Computed values

| compound | symmetry | system | expt. | theory | result |
|---|---|---|---|---|---|
| Ge₂Te₅Ti₂ | P3̄m1 | - | - | LDA | density of states within about 0.2 eV of the Fermi energy 0.712 states/eV per atom |
| MgMo | Pm3̄m | keeping the TiMg lattice | - | PBE | calculated bandgap energy 0.00 eV |
| Ir2PtNiSi4 | Pm | +4.5% uniaxial strain along [001], other dimensions held | - | SevenNet-0 (machine-learned potential) | total energy per atom referenced to zero strain 20.24 meV per atom; applied uniaxial stress (σ > 0 for tension) 9.773 GPa |
| rock-salt sodium bromide | - | ε_biax = -3.6% in the (001) plane | unstrained NaBr (rock-salt, Fm-3m): band gap 7.5 eV (approximate) | AM05 | calculated bandgap energy 4.27 eV |
| AlFe₆N₂Sb | Fm3̄m | - | - | PET-OMat-S (machine-learned potential) | formation energy per atom -0.12 eV per atom |
| Sr2HfPbO6 | Pmm2 | - | - | MACE-MPA-0 (machine-learned potential) | lowest q = 0 optical phonon frequency ν_opt (minus sign if imaginary) -46.36 cm⁻¹ |
| CaIr₆Si₄Zr | P6/mmm | - | - | PBE | average volume per atom 16.2 Å3/atom |
| perovskite-type rubidium niobate | Amm2 | ε_biax = -3% in the (001) plane | - | r2SCAN | calculated bandgap energy 2.65 eV |
| AuBiF₄ | Cmmm | - | - | PBE0@PBE | calculated bandgap energy 2.61 eV |
| indium(III) nitride | - | - | band gap 0.7 eV (photoluminescence) | HSE06 | calculated bandgap energy 0.57 eV |
| ordered Hf₀.₅Zr₀.₅O₂ | Pc | +1% uniaxial deformation along [010] | - | HSE06@PBE | calculated bandgap energy 5.88 eV |
| BiNaO₆Sn₂ | C2/m | - | - | MACE-MPA-0 (machine-learned potential) | incompressibility 48 GPa |